Computed values

h-BN [No. 194], -1.6% uniaxial strain along [0001] / rev-vdW-DF2 / lattice constant a: 2.510 Å / lattice constant c: 6.443 Å / density: 2.345 g/cm³ / mean distance to the nearest neighbour: 1.449 Å / shortest distance from N to its first shell of neighbours: 1.449 Å / longest distance from N to its first shell of neighbours: 1.449 Å; vs observed: unstrained BN (hexagonal (h-BN), P63/mmc): a = 2.504, c = 6.661 Å; unstrained BN (hexagonal, P63/mmc): density 2.24 g/cm³
ZrGe2SiO8 [P1] / SevenNet-0 (machine-learned potential) / energy relative to the C2 order with 100% unlike pairs: -3.868 meV/atom
Rh3Si2 [No. 164], +2% biaxial strain in the (0001) plane / WC / density of states within about 0.2 eV of the Fermi level: 0.241 states/eV per atom
V3MoSe6Te2 [No. 6], on the lattice of W3MoSe6Te2 / rev-vdW-DF2 / mean distance to the nearest neighbour: 2.527 Å / mean distance from the V site to its 6 nearest neighbours: 2.540 Å
MnZn [No. 221], -1% biaxial strain in the (110) plane / WC / density of states within about 0.2 eV of the Fermi level: 0.488 states/eV per atom / mean Fermi velocity: 2.915 10⁵ m/s / spin polarisation near the Fermi level: -52.19 % / largest spin moment on one atom: 2.847 μB / energy relative to the unstrained cell: 1.768 meV/atom / mean in-plane stress, positive in tension: -2.863 GPa; vs observed: unstrained Mn0.50Zn0.50 (alloy, β1, CsCl type, Pm-3m): ordered moment 3.4 μB (for Mn, canted, total Mn moment, neutron diffraction)
Ag [No. 225] / PBE / density of states within about 0.2 eV of the Fermi level: 0.275 states/eV per atom / mean Fermi velocity: 13.95 10⁵ m/s
Si2GeO6 [No. 21] / LAK (remark: doubtful: it includes the strain energy of another functional's geometry) / formation energy: -2.64 eV/atom
ordered MnS0.5Se0.5 [No. 12], +1.6% uniaxial strain along [001] / mBJ / hole mass (harmonic mean over directions): 0.326 m_e / largest spin moment on one atom: 4.243 μB
TaNb2C3 [No. 12], C2/m order with 44% unlike pairs / MS2 (remark: doubtful: it includes the strain energy of another functional's geometry) / formation energy: -0.49 eV/atom
2H-AuAlO2 [P63/mmc], +1% biaxial strain in the (0001) plane / PBEsol / mean electron effective mass: 0.54 m_e
TaC [No. 216] / PET-OMAD-S (machine-learned potential) / volume: 13.8 Å³/atom; vs observed: TaC (Fm-3m): volume 11.04 Å³/atom (diffraction)
ordered Sn0.5Si0.5O2 [No. 20], +2% biaxial strain in the (001) plane / PBEsol / lattice constant a: 7.330 Å / lattice constant b: 7.356 Å / lattice constant c: 7.424 Å / density: 3.497 g/cm³ / mean distance to the nearest neighbour: 1.692 Å / shortest distance from O to its first shell of neighbours: 1.643 Å
ordered Mg0.25Zn0.75O [No. 8], +3% biaxial strain in the (001) plane / PBE / mean electron effective mass: 0.20 m_e
ordered YGa1.5Al1.5N4 [No. 6] / PET-OMAD-S (machine-learned potential) / bulk modulus: 158 GPa
ordered GaP0.4As0.6 [No. 44] / PBEsol+D3(BJ) / computed band gap: 0.85 eV; vs observed: GaP0.4As0.6 (alloy, F-43m): band gap 1.91 eV (300 K)
Mo12Pt2AgAl [No. 10] / LDA / computed band gap: 0.00 eV
PtNiGeSi [No. 6], +1.2% biaxial strain in the (001) plane / PBE / lattice constant a: 5.542 Å / lattice constant b: 3.597 Å / lattice constant c: 5.920 Å / density: 9.976 g/cm³ / mean distance to the nearest neighbour: 2.389 Å / shortest distance from Pt to its first shell of neighbours: 2.447 Å
ordered Ga0.75Al0.25As0.75Sb0.25 [No. 25] / r2SCAN (remark: doubtful) / mean electron effective mass: 0.06 m_e
wurtzite CdTe [No. 186] / LDA / bulk modulus: 45 GPa; vs observed: CdTe (cubic ZnS type, F-43m): bulk modulus 42 GPa (mean cation polyhedral modulus, equals crystal's by symmetry)
ordered In0.25Ga0.75N [No. 156] / rSCAN / volume: 12.4 Å³/atom
cubic BaF2 [Fm-3m] / PBE0@PBE / computed band gap: 9.65 eV; vs observed: band gap 10.59 eV (fluorite, low temperature)
PbS2O5 [No. 14] / MACE-MPA-0 (machine-learned potential) (remark: doubtful: it relaxed to a cell whose proportions differ from the given one's by over 8%) / shear modulus (Hill average): 8.13 GPa / Young's modulus (Hill average): 19.15 GPa / Poisson's ratio (Hill average): 0.177 / longitudinal speed of sound in a polycrystal: 2.273 km/s / transverse speed of sound in a polycrystal: 1.424 km/s / elastic Debye temperature: 177.6 K
SnGe [F-43m], -1.5% biaxial strain in the (110) plane, other dimensions held / LDA / density of states within about 0.2 eV of the Fermi level: 0.035 states/eV per atom / energy relative to the unstrained cell: 5.478 meV/atom / mean in-plane stress, positive in tension: -2.155 GPa
Sn2ZrHfO6 [R3m] / MACE-MPA-0 (machine-learned potential) / volume: 15.2 Å³/atom
Ru2Pb3 [No. 116] / r2SCAN / computed smallest direct gap: 0.248 eV
Mg3Ag2S4 [No. 215] / PBEsol / volume: 21.8 Å³/atom
HfWCSi [No. 160], +1% uniaxial strain along [1-100] / MACE-MPA-0 (machine-learned potential) / volume: 14.1 Å³/atom
HfGe2SiO8 [No. 35] / revPBE / mean electron effective mass: 0.35 m_e
NiAl [No. 12], -2% biaxial strain in the (010) plane / r2SCAN / volume: 11.9 Å³/atom; vs observed: unstrained NiAl (Pm-3m): volume 11.96 Å³/atom (diffraction)
CdZn2S3 [No. 156], -1.5% uniaxial strain along [11-20] / PBE / mean transverse strain: 0.429 %
AgCdO2 [No. 166] / PBEsol / density of states within about 0.2 eV of the Fermi level: 0.762 states/eV per atom / mean Fermi velocity: 3.663 10⁵ m/s
Hg2O [Pn-3m], on the lattice of Ag2O / MACE-MPA-0 (machine-learned potential) (remark: without LO-TO splitting) / highest zone-center phonon frequency: 502 cm-1